First-principles data

r2SCAN meta-GGA predicts that TaWC2 (space group P-6m2) has a volume per atom of 11.0 Å^3/atom.
DFT (PBEsol) predicts that TaMo2N3 (space group R32) has a volume per atom of 10.2 Å^3/atom.
rev-vdW-DF2 predicts that InNbS2Se2 (space group Pm) has a volume per atom of 24.3 Å^3/atom.
DFT (PBEsol) gives Al2NP (space group R-3m) a volume per atom of 11.8 Å^3/atom.
MACE-MPA-0 (machine-learned potential) predicts that TiO2 (space group I4/mmm) has a volume per atom of 12.3 Å^3/atom. In the lab, TiO2 (P42/mnm) shows a volume of 10.39 Å³/atom (300 K, diffraction).
PW91 predicts that Mg2AgAu (space group Fm-3m) has a volume per atom of 18.1 Å^3/atom.
GFN1-xTB (tight binding) predicts that Si2GeC (space group P-4m2) has a volume per atom of 16.3 Å^3/atom.
PET-OMat-S (machine-learned potential) predicts that Ta2W2CN3 (space group Imm2) has a volume per atom of 10.7 Å^3/atom.
SevenNet-l3i5+D3(BJ) (machine-learned potential) gives SnSb2Se2Te2 (space group R3m) a volume per atom of 28.7 Å^3/atom.
DFT (PBEsol) predicts that In4GaSb2As3 (space group Cm) has a volume per atom of 29.5 Å^3/atom.
DFT (PBEsol) gives hafnium germanate (space group P2/c) a volume per atom of 12.2 Å^3/atom. In experiments on HfGeO4 (I41/a), the volume is 10.34 Å³/atom (diffraction).
DFT (PBEsol) gives TaZrCu (space group I4mm) a volume per atom of 16.9 Å^3/atom.
PET-MAD-S 1.6+D3(BJ) (machine-learned potential) gives NaSb (space group P21/c) a volume per atom of 28.4 Å^3/atom. In the lab, NaSb (P21/c) shows a volume of 29.80 Å³/atom (diffraction).
DFT (PBE) predicts that Ga2ScAlO6 (space group Cm) has a volume per atom of 11.2 Å^3/atom.
DFT (PBEsol) predicts that HfZrW2N4O4 (space group P1) has a volume per atom of 10.8 Å^3/atom.
DFT (PBEsol) gives Cs2SiAs2 (space group Ibam) a volume per atom of 34.9 Å^3/atom. In experiments on it, the volume is 35.06 Å³/atom (diffraction).
DFT (PBE) gives cubic BaSnO3 (space group Pm-3m) a volume per atom of 14.5 Å^3/atom. As measured, it has a volume of 13.87 Å³/atom (diffraction).
MACE-MPA-0+D3(BJ) (machine-learned potential) gives AlBNAs (space group P-6m2) (remark: doubtful: it relaxed to a cell whose proportions differ from the given one's by over 8%) a volume per atom of 13.6 Å^3/atom.
DFT (PBEsol) gives Ti2Nb2CN3 (space group I4/mmm) a volume per atom of 10.1 Å^3/atom.
r2SCAN meta-GGA predicts that calcium molybdenum oxide (space group I41/a) has a volume per atom of 13.0 Å^3/atom. Experiment gives it a volume of 12.98 Å³/atom (diffraction).
PET-OMat-S (machine-learned potential) predicts that W2CoIr3 (space group R-3m) (remark: not the ground state) has a volume per atom of 14.7 Å^3/atom.
DFT-LDA predicts that GeSi4C (space group Imm2) has a volume per atom of 16.6 Å^3/atom.
DFT (PBE) predicts that InGa3O6 (space group R3) has a volume per atom of 10.8 Å^3/atom.
SevenNet-0 (machine-learned potential) gives Mg3CdO4 (space group C2/m) a volume per atom of 10.7 Å^3/atom.